Mo₃S₄Se₂, free-standing 2D crystal, +0.5% equibiaxial in-plane strain
functional: DFT-PBE
remark: doubtful
ionization potential: 6.0 eV

GeHfN₂ (space group R-3m)
functional: SevenNet-l3i5 (machine-learned potential)
lowest Γ-point phonon frequency excluding acoustic modes (imaginary reported as negative): -168.6 cm-1

GeSiTi₂ (space group Pmma), +3% equibiaxial strain in (100)
functional: DFT-PBEsol
longest Ge–neighbour distance in the first coordination sphere: 2.598 Å
lattice strain perpendicular to the (100) planes: -2.895 %

CdZnO2 (space group P3m1), on the lattice of MgZnO2
functional: r2SCAN+rVV10
remark: without LO-TO splitting
highest optical phonon frequency at Γ: 663 cm-1

InNaTe₂ (space group I4/mcm)
functional: DFT-PBEsol
lattice constant a: 8.204 Å
lattice parameter c: 7.107 Å
crystal density: 5.457 g cm⁻³
average distance from each atom to its closest neighbor: 2.980 Å
observed: a = 8.33, c = 7.27 Å

GeSi₃ (space group P3m1), +3% equibiaxial strain in (0001)
functional: DFT-PBEsol
strain energy: 23.27 meV atom⁻¹
average of the two in-plane principal stresses (tension taken as positive): 5.599 GPa

elemental sulfur (S) (space group P3₁21)
functional: DFT-PBE
GH: 3.70 GPa
isotropic Young's modulus in the Voigt–Reuss–Hill (VRH) scheme: 9.25 GPa
second-order elastic constant C11: 1.70 GPa
second-order elastic constant C12: 0.60 GPa
second-order elastic constant C13: 1.03 GPa
observed: S (Fddd): Young's modulus 19.4 GPa; S (orthorhombic, Fddd): shear modulus 5.3 GPa (single crystal, 298 K, isotropic aggregate value)

Co2CdZnO4 (space group Cm)
functional: DFT-PBEsol
remark: not the ground state; doubtful: it includes the strain energy of another functional's geometry
formation enthalpy: -0.9 eV atom⁻¹

Se₄SnTa (space group P-3m1)
functional: PBE+D3(BJ)
ρ × λ parallel to the c axis: 731.9 10⁻¹⁶ Ω m²
GH: 25.98 GPa
isotropic Young's modulus in the Voigt–Reuss–Hill (VRH) scheme: 64.37 GPa
second-order elastic constant C11: 123.7 GPa
second-order elastic constant C12: 30.82 GPa
second-order elastic constant C13: 14.54 GPa

platinum digermanide (PtGe₂) (space group P6/mmm)
functional: AM05
calculated energy band gap: 0.0 eV
observed: PtGe2 (Pnnm): band gap 0 eV (metallic, no gap)

Cl₆Cs₂Sb (space group I4₁/amd), (100) plane strained biaxially by -4.5%, remaining dimensions unchanged
functional: DFT-PBEsol
average distance from each atom to its closest neighbor: 2.722 Å
minimum first-shell coordination distance d_min of Cs: 3.471 Å
longest Cs–neighbour distance in the first coordination sphere: 3.608 Å

CdMgSe₂ (space group R3m), at the lattice parameters of MgZnSe₂
functional: HSE06@PBE
calculated smallest valence-to-conduction band gap at the same k-point: 2.530 eV

S₂Se₂SnTi (space group P3m1), -1% equibiaxial strain in (0001)
functional: rVV10
lattice constant a: 3.650 Å
lattice parameter c: 12.00 Å
crystal density: 4.662 g cm⁻³
average distance from each atom to its closest neighbor: 2.578 Å
minimum first-shell coordination distance d_min of Ti: 2.463 Å
longest Ti–neighbour distance in the first coordination sphere: 2.632 Å

C₂HfN₆Nb₇ (space group Pmm2)
functional: PW91
mean density of states in a window of roughly ±0.4 eV centred on EF: 0.430 states/eV per atom

Cs₂MnSnTe₄ (space group Fddd), +1.2% [010] uniaxial strain
functional: DFT-PBE
longest Cs–neighbour distance in the first coordination sphere: 4.212 Å
mean transverse strain ε_trans: -0.297 %

GeSSe (space group P2/m)
functional: optB88-vdW
average volume per atom: 22 Å³/atom

Pt₂Se₆Zr (space group P-3m1), at the lattice parameters of TiPt₂Se₆
functional: DFT (LDA)
mean density of states in a window of roughly ±0.2 eV centred on EF: 0.169 states/eV per atom

tetragonal zirconium oxide sulfide (space group P4/nmm), uniaxial strain ∥ [110]: -3%, transverse dimensions constant
functional: DFT-PBEsol
average distance from each atom to its closest neighbor: 2.336 Å
minimum first-shell coordination distance d_min of O: 2.159 Å
longest O–neighbour distance in the first coordination sphere: 2.159 Å

Al₂As₅BIn₂ (space group Cm), -3% equibiaxial strain in (001)
functional: PET-OMat-S+D3(BJ) (machine-learned potential)
average volume per atom: 22 Å³/atom

iron monoselenide (FeSe) (space group R-3m)
functional: DFT-PBEsol
crystal density: 7.186 g cm⁻³
average distance from each atom to its closest neighbor: 2.521 Å
lattice constant a: 3.303 Å
lattice parameter c: 9.889 Å
mean bond length between the Fe site and its 6 nearest neighbours: 2.521 Å
observed: FeSe (P4/nmm): density 6.7 g/cm³ (300 K)

As₂In₃P (space group P3m1)
functional: SevenNet-l3i5 (machine-learned potential)
average volume per atom: 29 Å³/atom

Ge₇Si₃ (space group R3m)
functional: hybrid DFT (HSE06)
calculated smallest valence-to-conduction band gap at the same k-point: 1.107 eV

Ge₃N₈Si₃ (space group Imm2), (001) plane strained biaxially by +3%, remaining dimensions unchanged
functional: PET-MAD-S 1.6 (machine-learned potential)
strain energy: 29.70 meV atom⁻¹
average of the two in-plane principal stresses (tension taken as positive): 16.33 GPa

Al₂CoMn (space group P4/mmm), +1.2% equibiaxial strain in (110)
functional: DFT-PBEsol
net spin moment: 0.4 μ_B/atom

LaMg₂O₆Ta (space group R-3)
functional: revPBE
remark: doubtful
harmonic average of the effective mass of holes over crystal directions: 1.736 m_0

WMoS4, sheet
functional: DFT-PBEsol
conduction band minimum below the vacuum level: 4.1 eV

Ag₅NiSn₂ (space group Pmm2)
functional: RPBE
mean density of states in a window of roughly ±0.2 eV centred on EF: 0.391 states/eV per atom

Fe4S2TeSe (space group P-6m2)
functional: DFT (r2SCAN)
mean density of states in a window of roughly ±0.2 eV centred on EF: 0.847 states/eV per atom

ZrNbN2 (space group P4/mmm), +0.5% biaxial strain in the (001) plane
functional: MACE-MPA-0 (machine-learned potential)
strain energy: 1.034 meV atom⁻¹
average of the two in-plane principal stresses (tension taken as positive): 2.806 GPa

SSeZr, free-standing 2D crystal, +1.5% equibiaxial in-plane strain
functional: GLLB-SC
harmonic average of the effective mass of holes over crystal directions: 0.280 m_0

MgZnO2 (space group Fmm2)
functional: DFT-PBEsol
lowest Γ-point phonon frequency excluding acoustic modes (imaginary reported as negative): 107.2 cm-1
orientationally averaged electronic relative permittivity εr,∞: 3.800
static refractive index n(0) averaged over directions: 1.949

NbO₈TaY₂ (space group Immm)
functional: DFT (r2SCAN)
harmonic average of the effective mass of holes over crystal directions: 2.269 m_0